* RbSO2F (P21/m): r²SCAN lattice constant a 4.768 Å, lattice constant b 5.893 Å, lattice constant c 7.033 Å, β of the conventional cell 106.2 °; vs observed: a = 7.175, b = 5.859, c = 4.842 Å (on the paper's own axes)
* rhombohedral W₂Si₃C₅ (R3m): GGA-PBEsol lattice constant a 3.095 Å, lattice constant c 40.59 Å
* NaYF4 (R-3m), O substituting for F (10-fold site), 25% O: GGA-PBE lattice constant a 3.957 Å
* trigonal Nb₂S₃Se (P3m1): PBE+D3(BJ) lattice constant a 3.333 Å, lattice constant c 12.07 Å
* cubic Si₄GeC₃ (P4̄3m), N(Ge), with 12.5% nitrogen: GGA-PBE lattice constant a 4.640 Å, mean distance from the doped site to its 4 nearest neighbours 1.954 Å, change in volume per atom -2.809 %
* orthorhombic tin monoxide (SnO) (Pmmn), Ga(Sn), 12.5% Ga-doped, under -1.6% (100) epitaxial strain: rev-vdW-DF2 lattice constant a 3.777 Å, lattice constant b 3.808 Å, lattice constant c 4.672 Å, mean distance from the doped site to its 4 nearest neighbours 2.110 Å, change in volume per atom -3.127 %
* Hf3InN4 (Pm-3m): GGA-PBEsol lattice constant a 4.555 Å
* rhombohedral CdPSe₃ (R3̄): rev-vdW-DF2 lattice constant a 6.563 Å, lattice constant c 20.07 Å, density 5.061 g/cm³, mean distance to the nearest neighbour 2.341 Å, mean spacing of the layers 6.689 Å; vs observed: a = 6.508, c = 20.056 Å (295 K, powder X-ray diffraction), density 5.03 g/cm³ (rhombohedral, experimental density)
* rhombohedral Li₄AgInSn₂ (R3̄m), Hg(Ag), 1/4 substitution: GGA-PBEsol lattice constant a 4.660 Å, lattice constant c 22.87 Å, mean distance from the doped site to its 8 nearest neighbours 2.841 Å, change in volume per atom 1.084 %
* trigonal TlGaSeTe (P3̄m1): PBE+D3(BJ) lattice constant a 4.065 Å, lattice constant c 16.64 Å, density 6.704 g/cm³, mean distance to the nearest neighbour 2.665 Å, mean spacing of the layers 8.319 Å
* rhombohedral MgZn₃O₄ (R3m): GGA-PBE lattice constant a 3.272 Å, lattice constant c 31.95 Å
* scheelite-type zirconium silicate: GGA-PBE lattice constant a 4.773 Å, lattice constant c 10.60 Å, density 5.040 g/cm³, mean distance to the nearest neighbour 1.754 Å, shortest distance between two atoms 1.675 Å; vs observed: a = 4.734 Å (scheelite), density 5.19 g/cm³ (scheelite type)
* triclinic PtSn₃P₂ (P1), Ge(P) (site 1 of 4), with 12.5% germanium: r²SCAN lattice constant a 5.433 Å, lattice constant b 6.098 Å, lattice constant c 8.907 Å, mean distance from the doped site to its 4 nearest neighbours 2.584 Å, change in volume per atom 0.788 %
* rhombohedral alumina (Al₂O₃) (R3̄): r²SCAN lattice constant a 4.800 Å, lattice constant c 13.40 Å
* ilmenite lithium niobate: GGA-PBE lattice constant a 5.245 Å, lattice constant c 14.45 Å, density 4.278 g/cm³, mean distance to the nearest neighbour 1.948 Å, mean distance from Nb to its 3 nearest neighbours 1.893 Å; vs observed: a = 5.212, c = 14.356 Å (diffraction); LiNbO3 (trigonal, R3c): density 4.64 g/cm³ (X-ray density)
* rhombohedral TiNiSi₄ (R3̄m): GGA-PBE lattice constant a 3.676 Å, lattice constant c 22.93 Å, density 4.063 g/cm³, mean distance to the nearest neighbour 2.380 Å, shortest distance between two atoms 2.307 Å
* PbSb2O6-type CaSb2O6 (P-31m): r²SCAN lattice constant a 5.257 Å, lattice constant c 5.031 Å, density 5.235 g/cm³, mean distance to the nearest neighbour 2.039 Å, shortest distance between two atoms 1.993 Å; vs observed: a = 5.24, c = 5.022 Å (294 K, diffraction)
* hexagonal Ti₅Ga₄ (P6₃/mcm): r²SCAN lattice constant a 7.822 Å, lattice constant c 5.394 Å; vs observed: a = 7.861, c = 5.452 Å (diffraction)
* MgZn2-type HfAl₂, Sc(Hf), 1/12 substitution: r²SCAN lattice constant a 5.226 Å, lattice constant c 8.669 Å, mean distance from the doped site to its 16 nearest neighbours 3.123 Å, change in volume per atom 0.376 %
* Pb2PF (R-3m), S substituting for P, 25% S: r²SCAN lattice constant a 4.167 Å, lattice constant c 18.26 Å, mean distance from the doped site to its 6 nearest neighbours 2.932 Å, change in volume per atom 0.448 %
* LaIrSi3 (I4mm), As substituting for Si (5-fold site), 1 in 15: r²SCAN lattice constant a 4.301 Å, lattice constant c 9.902 Å, mean distance from the doped site to its 5 nearest neighbours 2.704 Å, change in volume per atom 0.935 %
* Cd2HgF6 (P-3m1), In substituting for Cd, 1 in 8: r²SCAN lattice constant a 3.849 Å, lattice constant c 9.555 Å, mean distance from the doped site to its 8 nearest neighbours 2.219 Å, change in volume per atom 0.589 %
* cubic silver (Ag) (Fm3̄m), Pd(Ag), with 3.7% palladium: r²SCAN lattice constant a 4.098 Å, mean distance from the doped site to its 12 nearest neighbours 2.883 Å, change in volume per atom -0.436 %
* majindeite (Mg₂Mo₃O₈), P(O) (next to 1 Mg and 3 Mo), 1/16 substitution: GGA-PBEsol (remark: doubtful: the cell's symmetry or starting geometry may have kept it from a lower structure) lattice constant a 5.884 Å, lattice constant c 10.16 Å, mean distance from the doped site to its 4 nearest neighbours 2.417 Å, change in volume per atom 3.141 %